Computed values

Compound; Symmetry; observed; Method; Formation energy [eV per atom]
SrP; P-62m; -; LAK; -1.21
InGaAsP; Cc; -; r²SCAN+rVV10; -0.41
LaCu₇O₁₂; Im-3; -; r²SCAN+U; -0.98
Hf₂Al₃; Fdd2; -; r2SCAN; -0.48
NaAgAs; Imm2; -; r2SCAN; -0.31
NaBaAs₃O₉·3H₂O; P-1; -; r²SCAN0; -1.51
ordered Hf₀.₅Ti₁.₅As; I4mm; -; r2SCAN; -0.95
Mg2CoCr3S8; R-3m; -; r2SCAN; -1.11
FeCo₄; I4/m; -; r2SCAN; -0.08
tungsten digermanide (WGe₂); I4/mmm; -; r2SCAN; 0.13
calcium pyrovanadate (Ca₂V₂O₇); P-1; formation enthalpy = -3083 kJ/mol, or -2.905 eV/atom (298 K, Kubaschewski's thermochemical tables); HSE06; -2.86
MgAl₁₀O₁₆; P2/m; -; r2SCAN; -3.24